Computed values

crystal	symmetry	system	functional	remark	result	expt.
RhNbBaAs2	I-4m2, No. 119	(100) surface, 10.2 Å thick film	PBEsol	-	average DOS within approximately ±0.2 eV of the Fermi level 0.589 states/eV per atom	-
Sb2SeTe2	P2_1/m, No. 11	two-dimensional (2D) nanosheet, thickness 1 layer	HSE06+D3	-	calculated minimum direct band gap 1.294 eV	bulk Sb2SeTe2 (alloy, R-3m): band gap = 0.42 eV (98 K, FTIR)
CsFeS2O8	P-3	neutral S vacancy, 36-atom cell	LDA	not the ground state	calculated HOMO-LUMO gap 0.166 eV	-
MgSc4Ag5	P4/mmm	Hf substituting for Sc (site 2 of 2), 1 in 16	r²SCAN+D3(BJ)	doubtful: it includes the strain energy of another functional's geometry	ΔE_sub 0.90 eV	-
Zn3BeSeTe3	Cm, No. 8	(010) surface, 6.2 Å thick film	SevenNet-l3i5 (machine-learned potential)	-	surface energy σ 0.22 J/m2	-
TiV3O8	C222	-	HLE17	-	average DOS within approximately ±0.4 eV of the Fermi level 0.371 states/eV per atom; spin polarization near E_F 100 %; largest single-site spin moment (m_max) 1.320 μ_B	-
alpha-Mg2C3	-	Au-on-Mg substitution (Au_Mg), 1-in-12 replacement	PET-OMat-S (machine-learned potential)	-	ΔE_sub 2.85 eV	-
Cu5Au	-	film with its surfaces parallel to the (10-10) planes, approximately 12 Å in thickness, {11-20}-oriented in the parent hexagonal frame, zinc in place of the outermost copper	r2SCAN	-	average DOS within approximately ±0.2 eV of the Fermi level 0.361 states/eV per atom	-